fluorosilane (space group No. 14); r2SCAN+D4; theoretical bandgap energy 6.2 eV
Cs<sub>2</sub>I<sub>6</sub>InSb (space group No. 225); HSE06; theoretical bandgap energy 0.1 eV
BaBeO<sub>6</sub>Si<sub>2</sub> (space group No. 9); HSE06; theoretical bandgap energy 5.0 eV
Co<sub>3</sub>Ni<sub>2</sub>Th (space group No. 191); r2SCAN+rVV10; theoretical bandgap energy 0.0 eV
AuTaN<sub>2</sub> (space group R-3m); HSE06; theoretical bandgap energy 0.8 eV
Br<sub>4</sub>CsIn (space group No. 82); DD-RSH-CAM with spin-orbit coupling; theoretical bandgap energy 5.8 eV
HgP2 (space group Pna21); HSE06; theoretical bandgap energy 2.0 eV
O<sub>3</sub>SbV (space group No. 148); r²SCAN; theoretical bandgap energy 0.6 eV
Tl2HgGeSe4 (space group I-42m); DD-RSH-CAM with spin-orbit coupling; theoretical bandgap energy 1.0 eV [measured: band gap = 1.28 eV (tetragonal I-42m, 300 K, optical absorption)]
Bi<sub>2</sub>IO<sub>4</sub>Y (space group No. 123); PBE; theoretical bandgap energy 1.3 eV
ordered Bi<sub>2</sub>Te<sub>1.5</sub>S<sub>1.5</sub> (space group No. 160); HSE06; theoretical bandgap energy 0.8 eV [measured: Bi2Te1.5S1.5 (alloy, R-3m): band gap = 0.2 eV (ARPES at 10-80 K)]
Cs<sub>2</sub>CuS<sub>4</sub>Ta (space group No. 5); an optimally tuned hybrid with spin-orbit coupling; theoretical bandgap energy 4.0 eV
Ga<sub>2</sub>I<sub>6</sub>Zr (space group No. 148); HSE06; theoretical bandgap energy 1.7 eV
CsO<sub>4</sub>PbV (space group No. 62); r²SCAN; theoretical bandgap energy 3.7 eV
Co<sub>12</sub>Fe<sub>2</sub>La<sub>2</sub>Pt<sub>3</sub> (space group No. 160); r²SCAN; theoretical bandgap energy 0.0 eV
OSb<sub>2</sub>Se<sub>2</sub> (space group No. 12); HSE06; theoretical bandgap energy 1.2 eV
ordered Cs<sub>0.5</sub>K<sub>0.5</sub>Cl (space group No. 225); r2SCAN0; theoretical bandgap energy 7.5 eV
tristrontium tungstate (space group No. 225); GW (G0W0 from r2SCAN); theoretical bandgap energy 4.8 eV
sodium lanthanum sulfide (space group No. 166); HSEsol; theoretical bandgap energy 3.3 eV
CsB2F7 (space group C2); r²SCAN; theoretical bandgap energy 8.7 eV
BaHgO<sub>2</sub> (space group No. 166); DD-r2SCANH with spin-orbit coupling; theoretical bandgap energy 5.2 eV
N<sub>4</sub>Si<sub>2</sub>SrZn (space group No. 190); HSE06; theoretical bandgap energy 3.3 eV
K2Sn2O3 (space group I213); DD-r2SCANH with spin-orbit coupling; theoretical bandgap energy 2.3 eV
F<sub>6</sub>MgPb<sub>2</sub> (space group No. 41); HSE06; theoretical bandgap energy 6.1 eV
YbAuIn (space group P-62m); PBE; theoretical bandgap energy 0.0 eV
BaBr<sub>4</sub>La<sub>2</sub>S (space group No. 140); HSE06+D3; theoretical bandgap energy 0.3 eV
SrCuN (space group I4/mmm); r²SCAN; theoretical bandgap energy 0.0 eV
HoLuS3 (space group R3c); HSE06 (remark: 4f levels left out); theoretical bandgap energy 3.3 eV
F<sub>6</sub>MnPb<sub>2</sub> (space group No. 12); r²SCAN; theoretical bandgap energy 1.6 eV
MnCuAl2 (space group P4/mmm); r²SCAN; theoretical bandgap energy 0.0 eV
As<sub>2</sub>S<sub>11</sub>Si<sub>4</sub> (space group No. 38); HSE06; theoretical bandgap energy 3.1 eV
CsHg<sub>2</sub>Li<sub>3</sub>S<sub>4</sub> (space group No. 119); HSE06; theoretical bandgap energy 2.2 eV